Simulation summary

[r²SCAN+D3(BJ)] trigonal V2Sn3Se10 (space group No. 164), at 2 GPa: electronic density of states near the Fermi level (within about 0.4 eV) = 0.386 states/eV per atom, spin polarization around the Fermi energy = 73.02 %, maximum atom-resolved spin moment = 1.584 Bohr magnetons
[rev-vdW-DF2] orthorhombic AuS2Cl (space group No. 20), +0.5% uniaxial strain parallel to [100]: strong-absorption onset (α = 10 μm⁻¹) = 1.297 eV, reflectance at 589 nm = 48.93 %, 589 nm refractive index = 2.668, Im(ñ) at 589 nm = 2.728, 193 nm refractive index = 1.970, Im(ñ) at 193 nm = 1.402
[HSE06 hybrid DFT] trigonal VMoP2 (space group No. 164) (remark: doubtful: it includes the strain energy of another functional's geometry): formation enthalpy = -0.8 eV/atom
[r²SCAN+rVV10] orthorhombic Ir2AgPt3Ni2Al8 (space group No. 38): electronic density of states near the Fermi level (within about 0.4 eV) = 0.317 states/eV per atom
[HSE06+D3(BJ)] monoclinic C4H9NO4Se (space group No. 7), (001)-plane biaxial strain: +1.6%: calculated band gap = 5.1 eV
[HSE06+D3(BJ)] monoclinic SbTeSe4 (space group No. 15): electronic density of states near the Fermi level (within about 0.4 eV) = 0.313 states/eV per atom
[r2SCAN meta-GGA] orthorhombic CdHg2Zn2S5 (space group No. 20), fixed MgHg2Zn2S5 cell: mean nearest-neighbour distance = 2.405 Å, average Cd-site bond length (4 nearest neighbors) = 2.523 Å
[r2SCAN meta-GGA] rhombohedral Fe3Se3S (space group No. 166): electronic density of states near the Fermi level (within about 0.4 eV) = 0.954 states/eV per atom, spin polarization around the Fermi energy = -23.04 %, maximum atom-resolved spin moment = 3.189 Bohr magnetons
[DFT-LDA] monoclinic Mg2HfO4 (space group No. 12): mean atomic volume = 12 Å3/atom
[DFT-LDA] tetragonal HoSe (space group No. 139), +2% uniaxial strain parallel to [100]: calculated band gap = 0.0 eV
[r²SCAN+rVV10] triclinic C10HgMn2O10 (space group No. 2), (010)-plane biaxial strain: +1.5%: mean atomic volume = 15 Å3/atom [measured: unstrained C10HgMn2O10 (P-1): volume = 16.19 Å³/atom (diffraction)]
[GGA-PBEsol] tetragonal Ta4Re (space group No. 87): formation enthalpy = -0.2 eV/atom
[GGA-PBEsol] tetragonal SrLaRu2Pb2 (space group No. 99) (remark: without LO-TO splitting): highest Γ-point phonon frequency = 182 cm⁻¹
[BLYP+D3] cubic K3SbO4 (space group No. 218) (remark: doubtful): harmonic average of the effective mass of holes over crystal directions = 8.117 m0
[r²SCAN+SOC] orthorhombic Ru3Ga2B2 (space group No. 65), under uniaxial strain of +3.6% in the [001] direction, other dimensions fixed: electronic density of states near the Fermi level (within about 0.2 eV) = 0.520 states/eV per atom
[PBEsol+D3] LaHgGa2Al4 (space group P4/mmm): formation enthalpy = -0.3 eV/atom
[r2SCAN meta-GGA] Hf2MoMn3 (space group R-3m) (remark: doubtful): electronic density of states near the Fermi level (within about 0.2 eV) = 0.573 states/eV per atom, spin polarization around the Fermi energy = 1.67 %, Hill-averaged shear modulus GH = 81.23 GPa, VRH Young's modulus = 206.3 GPa, single-crystal elastic constant C11 = 264.4 GPa, single-crystal elastic constant C12 = 74.45 GPa
[AM05] tetragonal NbNiCo2 (space group No. 123): electronic density of states near the Fermi level (within about 0.2 eV) = 0.804 states/eV per atom, average Fermi velocity = 2.223 10⁵ m/s, spin polarization around the Fermi energy = -31.11 %, maximum atom-resolved spin moment = 0.317 Bohr magnetons
[optPBE-vdW] Cu3Co4Si (space group I4/mmm): mean atomic volume = 11 Å3/atom
[GGA-PBEsol] tetragonal MnCo4Ga5 (space group No. 123): formation enthalpy = -0.3 eV/atom
[GGA-PBEsol] cubic SrZrF6 (space group No. 225): mean atomic volume = 21 Å3/atom
[r2SCAN meta-GGA] monoclinic Ti2Ir2SiGe (space group No. 11), at 8 GPa: calculated band gap = 0.0 eV
[PET-OMAD-S (machine-learned potential)] orthorhombic Pt3Pd2In (space group No. 70): formation enthalpy = -0.3 eV/atom
[HSE06 hybrid DFT] tetragonal Pb2ZnWO6 (space group No. 87), at 12 GPa: mean atomic volume = 12 Å3/atom